First-principles data

crystal; space group; case; theory; remark; result; measured
AlGaZnO4; R3m; -; DFT-PBE; -; "lattice constant a 3.156 Å; lattice constant c 26.05 Å"; -
CuPbO2; P4mm; sheet, 2 layers; DFT (LDA); -; density of states within about 0.2 eV of the Fermi level 0.256 states/eV per atom; -
BiTeI; P3m1; 2D slab, 1L nanosheet; r2SCAN+D3(BJ); doubtful; ionization energy 6.20 eV; -
WMoTeS3; P3m1; -; rVV10; -; volume 20.3 Å³/atom; -
(100)-oriented body-centered tetragonal In surface; -; d_slab = 8.4 Å; DFT (LDA); doubtful: it includes the strain energy of another functional's geometry; surface energy 0.52 J/m2; In (I4/mmm): mean surface energy 0.63 J/m² (generally measured just below the melting point)
ZrSiC2; P3m1; Bi_Si (site 3 of 3), 1 of 9 replaced; DFT-PBEsol; doubtful: it includes the strain energy of another functional's geometry; substitution energy 3.23 eV; -
Sc3In2N5; C2/m; (100) surface, 13.8 Å film; DFT-PBEsol; -; surface energy 2.45 J/m2; -
cubic SrTiO3; Pm-3m; -; DFT (LDA); -; "lattice constant a 3.858 Å; density 5.306 g/cm³; mean distance to the nearest neighbour 2.089 Å; mean distance from Sr to its 12 nearest neighbours 2.728 Å"; a = 3.9 Å (cubic), density 5.12 g/cm³ (perovskite, from unit-cell volume)
Ni6TlAlN2; P4/mmm; -; PET-OMat-S (machine-learned potential); -; "shear modulus (Hill average) 49.08 GPa; Young's modulus (Hill average) 134.6 GPa; elastic constant C11 283.7 GPa; elastic constant C12 119.6 GPa; elastic constant C13 125.6 GPa; elastic constant C33 257.7 GPa"; -
Zn3Cd2HgS6; P1; -; PET-OMat-S (machine-learned potential); -; volume 23.1 Å³/atom; -
Nb3Cr3Ga2; R32; -; PET-OMat-S (machine-learned potential); -; bulk modulus 163 GPa; -
CdSnF6; R-3; neutral Cu interstitial, 32-atom cell, from the pure elements; DFT-PBE; doubtful; formation energy 2.07 eV; -
(11-20)-oriented WC-type MoP surface; -; d_slab = 6.4 Å; MACE-MPA-0 (machine-learned potential); -; surface energy 2.29 J/m2; -
Ga5Al2As7; Cm; V_Ga⁰ (site 4 of 5), 42-site supercell; DFT-PBE; -; "net spin moment of the cell 1 μB; largest spin moment on one atom 0.100 μB"; -
(010)-oriented monoclinic ZrO2 surface; P2_1/c; d_slab = 10.5 Å; DFT (LDA); -; electron affinity 1.90 eV; ZrO2 (phase not stated): electron affinity 2.4 eV
(001)-oriented CoPd surface; Fd-3m; d_slab = 7.5 Å; MEAM (force field); -; surface energy 1.99 J/m2; -
Bi2Te2S; R-3m; 2D slab, number of layers: 2; PBE+D3(BJ); without LO-TO splitting; highest zone-center phonon frequency 228 cm-1; -
Mg2Zn3O5; Cm; Li_Zn (site 3 of 3), 1 of 9 replaced; DFT-PBEsol; doubtful: it relaxed to a cell whose proportions differ from the given one's by over 8%; "net spin moment of the cell 0.264 μB; largest spin moment on one atom 0.029 μB"; -
rhombohedral BiI3; -; 2D slab, 1L nanosheet; vdW-DF; -; ionization energy 6.53 eV; BiI3 (R-3): ionisation energy 6.3 eV (film, ultraviolet photoelectron spectroscopy)
(001)-oriented α-cristobalite SiO2 surface; -; d_slab = 8.9 Å; DFT-HSE06; -; ionization energy 9.38 eV; SiO2 (amorphous): ionisation energy 9.4 eV
Al4P3As; R3m; -; DFT-PBE; -; lowest optical phonon at the zone centre (negative if imaginary) 70.21 cm⁻¹; -
(11-20)-oriented AlBN2 surface; P3m1; d_slab = 4.3 Å; SevenNet-0 (machine-learned potential); -; surface energy 1.33 J/m2; -
RbZrFeAs2; I-4m2; -; WC; -; net magnetic moment 0.60 μB/atom; -
C15 TaCo2; -; Fe_Co, 1 of 16 replaced; DFT-PBE; -; "density of states within about 0.4 eV of the Fermi level 1.423 states/eV per atom; spin polarisation near the Fermi level -13.21 %; largest spin moment on one atom 1.657 μB"; -